Computed values

r2SCAN meta-GGA gives AgSnGaF6 (space group #149) ((11-20) in-plane biaxial strain of -3%, no out-of-plane cell relaxation) an avg. NN distance rNN of 1.990 Å, a shortest Ga nearest-neighbour distance of 1.879 Å and a longest Ga–X distance (X = first-shell neighbor) of 1.902 Å.
DFT (PBEsol) gives CdPbBr6 (space group #148) an average volume per atom of 30.2 A^3/atom.
HSE06 hybrid DFT gives ordered InP0.25Sb0.75 (space group #38) (lattice parameters set to Ga4PSb3 values) (remark: doubtful: the cells may differ in a second way, such as a distortion that only some of them made, so their differences needn't come from the stated change) a calculated energy gap of 0.69 eV.
PET-OMat-S (machine-learned potential) gives Zr2AuGa (space group #123) an average volume per atom of 19.2 A^3/atom.
DFT (PBEsol) gives SrMgSi (space group #131) a density of states N(E) averaged over approximately EF ± 0.2 eV of 0.245 states/eV per atom, an elastic stiffness c11 of 64.82 GPa, an elastic stiffness c12 of 32.33 GPa, an elastic stiffness c13 of 15.96 GPa, an elastic stiffness c33 of 67.73 GPa and an elastic stiffness c44 of -9.26 GPa.
HISS predicts that Pd8B3C (space group #89) has a density of states N(E) averaged over approximately EF ± 0.4 eV of 0.276 states/eV per atom.
r²SCAN+D3(BJ)-ATM gives ordered ZnS0.2Se0.8 (space group #82) a calculated direct band gap of 2.066 eV. In the lab, ZnS0.2Se0.8 (P63mc) shows a band gap of 2.84 eV (nanostructure, UV-vis absorption edge).
SevenNet-0+D3(BJ) (machine-learned potential) gives RbPdO6Br (space group #149) an elastic stiffness c44 of 14.84 GPa, a Poisson's ratio (Hill) of 0.314, a polycrystalline longitudinal elastic wave velocity vl of 4.325 km/s, a transverse elastic wave velocity in the polycrystal of 2.253 km/s and a Debye temperature ΘD from the average sound velocity of 297.4 K.
r2SCAN meta-GGA predicts that LaYRhNi (space group Amm2) has an average volume per atom of 21.8 A^3/atom.
r2SCAN meta-GGA predicts that Cu2Sb-type MnAlGe (-2% equibiaxial strain in (110)) (remark: without LO-TO splitting) has a highest-frequency Γ mode without LO–TO splitting of 374 cm⁻¹.
r2SCAN meta-GGA gives VSe (space group P-6m2) an average volume per atom of 15.4 A^3/atom. In experiments on VSe (P63/mmc), the volume is 16.59 Å³/atom (diffraction).
DFT (PBEsol) gives CaMgSn2O6 (space group #146) a calculated energy gap of 2.73 eV.
optB86b-vdW predicts that Sr3SSe2 (space group P-3m1) (+0.5% uniaxial strain along [1-100]) has a strain-induced change in total energy of 0.131 meV/atom and a stress along the uniaxial loading direction (positive for tension) of 0.332 GPa.
PET-OMAD-S (machine-learned potential) predicts that Si3CSn2 (space group Imm2) has a Debye temperature ΘD from the average sound velocity of 317.4 K.
DFT (PBEsol) predicts that Au2GaAlO4 (space group #51) (remark: without LO-TO splitting) has a highest-frequency Γ mode without LO–TO splitting of 712 cm⁻¹.
DFT (PBEsol) gives ZnIn2Se4 (space group #111) an average volume per atom of 26.5 A^3/atom. As measured, ZnIn2Se4 (I-4) has a volume of 26.60 Å³/atom (diffraction).
MACE-MPA-0 (machine-learned potential) predicts that VNiIrPt (space group #47) (remark: without LO-TO splitting) has a highest-frequency Γ mode without LO–TO splitting of 219 cm⁻¹.
vdW-DF-cx gives NaLiMgSe2 (space group #119) an average volume per atom of 23.6 A^3/atom.
GLLB-SC predicts that Cd5HgZn2Te8 (space group #156) has a calculated energy gap of 0.82 eV.
r2SCAN meta-GGA predicts that α-Ta2C (shear strain of +2.4% between the [11-20] and [1-100] directions) (remark: without LO-TO splitting) has a highest-frequency Γ mode without LO–TO splitting of 673 cm⁻¹.
DFT (PBEsol) gives Rb6Au4BrCl (space group #139) (remark: without LO-TO splitting) a highest-frequency Γ mode without LO–TO splitting of 112 cm⁻¹.
BEEF-vdW predicts that LiNbIrTl (space group #216) (remark: without LO-TO splitting) has a highest-frequency Γ mode without LO–TO splitting of 420 cm⁻¹.
DFT (PBEsol) predicts that Ti2Zn (space group #194) (lattice parameters set to Ti2Al values) has a ρ0λ within the basal plane of 12.52 10⁻¹⁶ Ω m² and a ρ × λ parallel to the c axis of 5.777 10⁻¹⁶ Ω m².
rVV10 predicts that Au2Se2BrCl (space group #1) has a highest zone-center phonon frequency of the computed cell of 292.2 cm⁻¹ and a mixing enthalpy with respect to P-1 AuSeCl and P-1 AuSeBr of 0.151 meV/atom.
rev-vdW-DF2 gives WRuAg2 (space group #38) a density of states N(E) averaged over approximately EF ± 0.2 eV of 0.699 states/eV per atom.
LAK gives TaCrSiC3 (space group P3m1) a net magnetization of 0.45 μB per atom.
vdW-DF-cx predicts that CuNi2Sn (space group #123) (remark: doubtful: it includes the strain energy of another functional's geometry) has a mixing enthalpy with respect to Pm-3m Ni3Sn and Pm-3m Cu3Sn of -9.048 meV/atom.
HSEsol predicts that KTlHfF6 (space group P312) has a calculated direct band gap of 6.244 eV.
HSE06 hybrid DFT predicts that MgRu2ZnGa2 (space group P-3m1) has a calculated energy gap of 0.00 eV.
rSCAN predicts that Ga5AlP2Sb4 (space group #156) has a calculated energy gap of 0.00 eV.
rev-vdW-DF2 predicts that CuAlTe2 (space group #160) has a density of states N(E) averaged over approximately EF ± 0.2 eV of 0.098 states/eV per atom.
DFT (PBEsol) predicts that Cs2IrClBr5 (space group #107) has a net magnetization of 0.11 μB per atom.